Calculated properties

Formula & Symmetry & System & Theory & Calculated bandgap [eV] & expt. \\
\hline
Sn$_4$NiPd & R$\bar{3}$m, rhombohedral & on the lattice of CoNiSn4 & r2SCAN & 0.0 & - \\
SnPb$_5$Te$_6$ & C2/m, monoclinic & +2.25% biaxial strain in the (100) plane, other dimensions held & HSE06 & 1.0 & - \\
CaAl2Te4 & P4/nbm & +1% biaxial strain in the (001) plane, other dimensions held & HSE06 & 2.0 & - \\
BiLaBa$_2$O$_6$ & Fm$\bar{3}$m, cubic & - & HSE06 & 3.8 & BiLaBa2O6 (C2/m): band gap = 1.6 eV (optical absorption) \\
LiNaClI & Cc, monoclinic & - & PBEsol & 3.9 & - \\
SrC2N2Se2 & C2/c & on the lattice of CaC2N2Se2 & WC & 3.1 & - \\
Al$_5$W & R32, rhombohedral & +2.4% uniaxial strain along [1-100] & SCAN & 0.0 & - \\
Ga$_2$Te$_3$ & Cm, monoclinic & - & evGW0@r2SCAN & 1.1 & Ga2Te3 (F-43m): band gap = 1.3 eV \\
Cu$_5$YAs & P4/mmm, tetragonal & - & HISS & 0.0 & - \\
In2BaCl2Br2 & C2/m & - & LDA & 2.2 & - \\
SiGe & Iba2, orthorhombic & - & HSE06 & 0.0 & Si0.5Ge0.5 (alloy, amorphous): optical gap = 1.45 eV (film, hydrogenated a-Si,Ge:H, about 50 at.% Ge, glow discharge, Tauc plot) \\
CdTe$_5$ & P2/m, monoclinic & on the lattice of MnTe5 & PBEsol+SOC & 0.0 & - \\